Computed values

crystal, symmetry, system, theory, remark, result, experiment
spinel CdAl2O4, Fd-3m, -, DFT (LDA), -, ΔH_f -3.0 eV/atom, "formation enthalpy -1917 kJ/mol (298 K, Kubaschewski's thermochemical tables)"
MoO3-II, -, "ultrathin sheet, 1L", DFT-PBEsol, -, E_vac − E_VBM 8.3 eV, MoO3 (Pnma): ionisation energy 9.5 eV
LuLa, P-6m2, -, PET-OMat-S (machine-learned potential), -, elastic stiffness c44 19.11 GPa; Poisson's ratio from the Hill-averaged bulk and shear moduli 0.255; v_L (polycrystal) 2.758 km s⁻¹; aggregate shear-wave velocity V_S 1.582 km s⁻¹; Debye temperature Θ_D from the average sound velocity 162.4 K, -
Sr2HfSnO6, "I4/m, no. 87", "(100) face, film 11.3 angstroms in thickness", RPBE, -, conduction band minimum below the vacuum level 2.6 eV, -
Zn2SSe, "P-4m2, no. 115", "antimony on the sulfur site (SbS), substitution level 1/8", DFT-PBE, "doubtful: the moment doesn't fit the electron count, so bands are partly filled on this k-mesh", net spin magnetisation per cell 0.855 μB; maximum site-projected spin moment 0.151 μB, -
CsRbNaScF6, "F-43m, no. 216", -, DFT (LDA), -, K_0 53 GPa, -
BaThBr6, "Pmma, no. 51", "scandium on the thorium site (ScTh), substitution level 1/4", MACE-MPA-0 (machine-learned potential), doubtful: it includes the strain energy of another functional's geometry, substitution energy 2.7 eV, -
transjordanite (Ni2P), -, -, DFT (LDA), -, density of states within about 0.4 eV of the Fermi energy 0.556 states/eV per atom, -
YScN2, "Cm, no. 8", "neutral antisite yttrium on the scandium sublattice (YSc) (site 1 of 3), relative to the pure elements, supercell of 36 atoms", DFT (LDA), doubtful: it includes the strain energy of another functional's geometry, formation energy E_f 0.4 eV, -
ScInAlN3, P3m1, "(11-20) surface, 6.2 Å film", DFT-PBEsol, -, conduction band minimum below the vacuum level 4.1 eV, -
Hf5N5SO, "Cm, no. 8", -, DFT-PBE, -, computed electronic band gap 0.0 eV, -
B20 NiSi, "P2_13, no. 198", -, DFT-PBEsol, -, lattice constant a 4.470 Å, -